| Crystal | Space group | Case | Method | Remark | Result | measured |
|---|---|---|---|---|---|---|
| Cs2YAgF6 | Fm-3m | - | HSE06@PBE | - | calculated largest gap near EF 5.316 eV; calculated occupied-unoccupied gap 5.316 eV | - |
| InGaO3 | R3c | - | DFT-PBEsol | - | calculated largest gap near EF 1.671 eV; calculated occupied-unoccupied gap 1.671 eV | InGaO3 (β-Ga2O3 type, C2/m): band gap 3.3 eV (approximate) |
| Sn2SSe3 | P-3m1 | - | HSE06+D3(BJ) | - | calculated largest gap near EF 1.136 eV; calculated occupied-unoccupied gap 1.136 eV | - |
| GeSi3O8 | Cmmm | neutral O vacancy (site 1 of 3), 24-atom cell | DFT-r2SCAN | - | calculated largest gap near EF 3.596 eV; calculated occupied-unoccupied gap 3.596 eV | - |
| monoclinic GaAlO3 | - | Mg dopant on a Ga site, with 16.7% magnesium | DFT-PBE | doubtful | calculated largest gap near EF 2.951 eV | GaAlO3 (alloy, R-3c): band gap 6.45 eV (film, XPS energy-loss onset) |
| cubic strontium titanium oxide | - | Fe dopant on a Ti site, site fraction 1/8 | DFT-HSE06 | doubtful | calculated largest gap near EF 1.493 eV | undoped SrTiO3 (Pm-3m): band gap 3.2 eV (powder, photoelectrochemical photocurrent spectrum) |
| Hf3TiO8 | I-42m | neutral F interstitial, 24-atom host supercell | SCAN | doubtful | calculated largest gap near EF 1.795 eV | - |
| Sc3AlN4 | C2/m | - | DFT-HSE06 | - | calculated largest gap near EF 1.347 eV; calculated occupied-unoccupied gap 1.347 eV | - |
| HfZr3O8 | Pmm2 | N dopant on an O site (site 6 of 6), site fraction 1/16 | HSE06@PBE | - | calculated largest gap near EF 3.118 eV; calculated occupied-unoccupied gap 1.630 eV; total spin magnetic moment of the cell 1 μ_B; maximum site-projected spin moment 0.230 μ_B | - |
| spinel magnesium gallium oxide | Fd-3m | - | DFT-PBEsol | - | calculated largest gap near EF 3.499 eV; calculated occupied-unoccupied gap 3.499 eV | - |
| gallium mononitride (GaN) | - | - | r2SCAN+rVV10 | - | calculated largest gap near EF 2.355 eV; calculated occupied-unoccupied gap 2.355 eV | band gap 3.4 eV (wurtzite, optical) |
| β-cristobalite silicon(IV) oxide | I-42d | N dopant on an O site, site fraction 1/16 | HSE06@PBE | - | calculated largest gap near EF 3.609 eV; calculated occupied-unoccupied gap 2.837 eV; total spin magnetic moment of the cell 1 μ_B; maximum site-projected spin moment 0.286 μ_B | undoped SiO2 (amorphous, fused silica): band gap 9.0 eV (298 K) |
| disodium selenate (Na2SeO4) | Fddd | neutral vacancy on the O sublattice, 28-atom host supercell | DFT-PBEsol | - | calculated largest gap near EF 3.166 eV; calculated occupied-unoccupied gap 3.166 eV | - |
| Sc2Ti2O7 | C2/m | - | r2SCAN0 | - | calculated largest gap near EF 6.463 eV; calculated occupied-unoccupied gap 6.463 eV | - |
| SnSSe | P21/m | neutral vacancy on the Se sublattice, 24-atom host supercell | PBE+D3(BJ) | - | calculated largest gap near EF 0.461 eV; calculated occupied-unoccupied gap 0.461 eV | SnSSe (alloy, P-3m1): band gap 1.59 eV (nanostructure, diffuse reflectance) |
| PbSnTe2 | R-3m | neutral Sn on the Pb site, 28-atom host supercell | DFT-HSE06 | - | calculated largest gap near EF 0.672 eV; calculated occupied-unoccupied gap 0.672 eV | - |
| gamma-CuBr | F-43m | - | GFN1-xTB (tight binding) | - | calculated largest gap near EF 2.182 eV; calculated occupied-unoccupied gap 2.182 eV | band gap 3.08 eV (direct) |
| gallium monophosphide (GaP) | P3m1 | Si dopant on a P site, site fraction 1/18 | PBE+D3(BJ) | - | calculated largest gap near EF 1.155 eV; calculated occupied-unoccupied gap 0.000 eV | undoped GaP (zinc blende, F-43m): band gap 2.34 eV (10 K) |
| LiMnRhO4 | Imma | neutral Mn on the Rh site, 28-atom host supercell | PBEsol+U | - | calculated largest gap near EF 0.294 eV; calculated occupied-unoccupied gap 0.000 eV | - |
| In2GaAlN4 | I-4 | - | mBJ | - | calculated largest gap near EF 2.000 eV; calculated occupied-unoccupied gap 2.000 eV | - |
| Cd3Se2Te | P3m1 | - | HSE06@PBE | - | calculated largest gap near EF 0.853 eV; calculated occupied-unoccupied gap 0.853 eV | - |
| GeC | P3m1 | - | r2SCANh | - | calculated largest gap near EF 2.689 eV; calculated occupied-unoccupied gap 2.689 eV | - |
| In3AlN4 | Pm | - | DFT-r2SCAN | - | calculated largest gap near EF 0.742 eV; calculated occupied-unoccupied gap 0.742 eV | - |
| Cs2RbTaO8 | I-42m | As dopant on an O site (7-fold site), site fraction 1/16 | HSE06+D3(BJ) | doubtful | calculated largest gap near EF 2.152 eV | - |